First-principles data

NiCr2O4 (nickel(II) chromite) in Fd-3m
functional: r²SCAN+rVV10
atomic volume: 10.1 Å³/atom
lab value: volume 10.24 Å³/atom (302 K, diffraction)

α-cobalt(II) orthosilicate
functional: hybrid DFT (HSE06)
ΔEf: -2.12 eV/atom
lab value: formation enthalpy -353 kcal/mol (single crystal, 298 K)

Cs2Hg3S4 in Ibam, structure relaxed with r2SCAN+rVV10
functional: LC-ωPBE
calculated minimum vertical gap between the valence and conduction bands: 7.88 eV
lab value: optical gap 2.8 eV (roughly, at an unstated temperature)

cristobalite-type BPO4 in I-4, on the r2SCAN structure
functional: DFT (PBEsol)
remark: on the structure from r²SCAN
ε∞: 2.64
lab value: electronic permittivity 2.7 (tetragonal I-4, single crystal, in the basal plane, 300 K, FTIR reflectivity)

Pb4Ga4GeS12 in P-421c
functional: PBE+D3
calculated bandgap energy: 2.18 eV
lab value: band gap 2.35 eV (optical spectrum)

rock-salt rubidium chloride in Fm-3m
functional: HSEsol
calculated minimum vertical gap between the valence and conduction bands: 6.23 eV
lab value: band gap 8.2 eV (rocksalt, 80 K, direct, Γ15(3/2)-Γ1 interband threshold, optical absorption)

A15 V3Si in Pm-3n
functional: DFT (PBE)
atomic volume: 13.0 Å³/atom
lab value: volume 13.15 Å³/atom (diffraction)

huebnerite manganese(II) tungstate
functional: AM05
elastic constant C33: 268 GPa
elastic constant C44: 66.9 GPa
elastic constant C66: 40.0 GPa

AgAlTe2 (silver aluminium telluride) in I-42d
functional: optB86b-vdW
ΔEf: -0.30 eV/atom

spinel ZnGa2O4 in Fd-3m, on the r2SCAN structure
functional: HSE06 with spin-orbit coupling
calculated bandgap energy: 4.40 eV

α-lithium iodate
functional: PBE0
ΔEf: -0.88 eV/atom
lab value: formation enthalpy -120.31 kcal/mol, or -1.0434 eV/atom (298 K)

BaTi4O9 (BT4) in Pmmn
functional: revPBE+D3
lattice parameter along the a axis: 3.796 Å
unit-cell edge length b: 14.569 Å
c: 6.326 Å
lab value: a = 3.794, b = 14.527, c = 6.293 Å (on the paper's own axes)

K2ZnSn2Se6 in P4/ncc
functional: rev-vdW-DF2
calculated minimum vertical gap between the valence and conduction bands: 1.42 eV

antifluorite Li2Se in Fm-3m
functional: DFT (PBE)
ΔEf: -1.27 eV/atom
lab value: formation enthalpy -434.1 kJ/mol (298 K, average of two measurements, calorimetry)

K2CuIn3Se6 in C2/c
functional: rev-vdW-DF2
atomic volume: 29.4 Å³/atom
lab value: volume 28.88 Å³/atom (293 K, diffraction)

NaI (sodium iodide) in Fm-3m
functional: r²SCAN+rVV10
elastic constant C33: 40.9 GPa
elastic constant C44: 8.3 GPa
elastic constant C66: 8.3 GPa
lab value: C44 7.3 GPa (NaCl type, single crystal, 298 K)

Eu (europium) in Im-3m
functional: r²SCAN+D4
remark: in its own antiferromagnetic order
magnetization M: 0.00 μ_B/atom

trirutile cobalt(II) tantalate
functional: hybrid DFT (HSE06)
calculated minimum vertical gap between the valence and conduction bands: 4.00 eV
lab value: optical gap 3.22 eV (taking the gap as direct, at an unstated temperature, by diffuse reflectance, on a powder)

tetragonal tungsten silicide in I4/mmm
functional: r²SCANh
ΔEf: -0.34 eV/atom
lab value: formation enthalpy -22 kcal/mol (C11 tetragonal)

xenotime yttrium orthophosphate
functional: PBE+D3
lattice parameter along the a axis: 6.910 Å
c: 6.040 Å
lab value: a = 6.878, c = 6.036 Å (xenotime)

Pd2Si in P-62m
functional: hybrid DFT (HSE06)
lattice parameter along the a axis: 6.439 Å
c: 3.503 Å
lab value: a = 6.49, c = 3.45 Å (C22 type)

B20 FeGe in P213
functional: PBE+D3
lattice parameter along the a axis: 4.612 Å
lab value: a = 4.698 Å (B20, single crystal)

sphalerite-type cadmium(II) selenide
functional: r²SCANh
lattice parameter along the a axis: 6.125 Å
lab value: a = 6.052 Å (zincblende, 300 K)

wurtzite indium(III) nitride in P63mc
functional: hybrid DFT (HSE06)
calculated bandgap energy: 0.71 eV
lab value: band gap 0.7 eV (wurtzite, 298 K, approximate)

Heusler Ni2MnSn in Fm-3m
functional: vdW-DF-cx
spin moment at the Ni site: 0.24 Bohr magnetons
spin moment at the Mn site: 3.47 Bohr magnetons

CeAl2 (cerium dialuminide) in Fd-3m
functional: revPBE
ΔEf: -0.47 eV/atom
lab value: formation enthalpy -150 kJ/mol (powder, 300 K, direct isoperibol calorimetry)

sylvite (muriate of potash)
functional: vdW-DF-cx
atomic volume: 31.1 Å³/atom
lab value: volume 31.08 Å³/atom (298 K, diffraction)

Hg3AsS4Br in P63mc, r2SCAN-optimized structure
functional: CAM-B3LYP
calculated bandgap energy: 5.03 eV
lab value: band gap 2.43 eV (optical absorption)

alpha-MoO3 in Pnma
functional: revPBE
remark: it relaxed far from the starting structure
atomic volume: 17.3 Å³/atom
lab value: volume 12.69 Å³/atom (diffraction)

zinc aluminate spinel
functional: DFT (r2SCAN)
ε(0): 8.6
lab value: static permittivity 8.71 (spinel, ceramic, microwave frequency, spark plasma sintered)

α-beryllium dihydride
functional: optB86b-vdW, Reuss's bound, as under hydrostatic pressure
B0: 26 GPa

MnNi in P4/mmm
functional: r²SCAN+D3
spin moment at the Mn site: 3.76 Bohr magnetons
spin moment at the Ni site: 1.01 Bohr magnetons
lab value: MnNi (ordered, alternate (001) Ni and Mn layers): ordered moment 4 μB (for Mn, neutron diffraction)